Computed values

r2SCAN gives Ni2Mo3V3 (R32) a net magnetic moment of 0.32 μB/atom.
PET-OMat-S+D3(BJ) (machine-learned potential) predicts that sodium tetrachlorozincate (Na2ZnCl4) (Cmmm) has a volume of 23.2 Å³/atom.
r²SCAN+D3(BJ) gives tetradymite-type Sb2SeTe2 a calculated smallest direct gap of 0.189 eV. As measured, it has a band gap of 0.34 eV (296 K, optical transmission).
PBEsol gives AuZnV6 (Pm-3) a lowest optical phonon at the zone centre (negative if imaginary) of 116.7 cm⁻¹.
r2SCAN gives L12 PtPd3 (Pm-3m) a lattice constant a of 3.912 Å, a density of 14.27 g/cm³, a mean distance to the nearest neighbour of 2.766 Å and a shortest distance from Pt to another atom of 2.766 Å.
optB86b-vdW gives ordered In0.25Ga0.5Al0.25P (P-4m2) (+1% biaxial strain parallel to (001)) a calculated smallest direct gap of 1.267 eV.
r²SCAN+D4 gives CaCdO2 (Pnma) a volume of 13.5 Å³/atom.
LDA gives zinc-blende ZnSe (F-43m) ((110) plane strained biaxially by +2%, remaining dimensions unchanged) an energy relative to the unstrained cell of 7.874 meV/atom and a mean in-plane stress, positive in tension of 3.147 GPa.
PBEsol predicts that Ru4NbTi3 (P4/mmm) has a formation energy of -0.62 eV/atom.
r2SCAN gives CuNi2Zr (P4/mmm) (same cell size and shape as TiNi2Cu) a resistivity times mean free path, ρλ (in the basal plane) of 12.42 10⁻¹⁶ Ω m² and a resistivity times mean free path, ρλ (along c) of 26.82 10⁻¹⁶ Ω m².
r2SCAN predicts that Sr2CaRuO6 (I4/m) has a net magnetic moment of 0.20 μB/atom.
HSE06 gives ZnMoNbTi (P4mm) (-3% uniaxial deformation along [001], cell otherwise fixed) a calculated band gap of 0.00 eV.
optB86b-vdW gives SiGeO4 (Pnc2) a formation energy of -2.31 eV/atom.
r2SCAN predicts that SrCu2O2 (I41/amd) (+1% biaxial strain in the (001) plane) has a strain normal to the (001) plane of -0.670 %.
PET-OMat-S+D3(BJ) (machine-learned potential) gives Sc2ZnLi2Se4S (Cm) a volume of 24.1 Å³/atom.
PBEsol predicts that Sc3Te2S2 (C2/m) has a lattice constant a of 12.48 Å, a lattice constant b of 3.745 Å, a lattice constant c of 6.868 Å, a density of 4.751 g/cm³, a mean distance to the nearest neighbour of 2.659 Å and a β of the conventional cell of 98.39 °.
PET-OMAD-S (machine-learned potential) predicts that Ta4MoW5 (P4/mmm) has a lowest optical phonon at the zone centre (negative if imaginary) of 42.33 cm⁻¹.
PBEsol predicts that GaAlSe5 (I-4) (1 GPa) has a calculated band gap of 1.59 eV.
PET-MAD-S 1.6 (machine-learned potential) predicts that Al4CuPdY2 (Amm2) has a volume of 18.6 Å³/atom.
r²SCAN0 predicts that magnesium silicide (Mg2Si) (Fm-3m) (-1% uniaxial strain parallel to [111]) has a calculated smallest direct gap of 3.528 eV. In the lab, unstrained Mg2Si (Fm-3m) shows a smallest direct gap of 2.17 eV.
SevenNet-l3i5 (machine-learned potential) predicts that Y2LaInO (P4/mmm) has a lowest optical phonon at the zone centre (negative if imaginary) of 52.93 cm⁻¹.
PET-OMAD-S (machine-learned potential) gives Rh2Ir2YCa (Imm2) a transverse speed of sound in a polycrystal of 2.474 km/s and an elastic Debye temperature of 318.8 K.
r²SCAN-L gives HfFr2F6 (P-3m1) a volume of 20.3 Å³/atom.
r2SCAN predicts that Ti2Ta3CN4 (P3m1) has a formation energy of -1.23 eV/atom.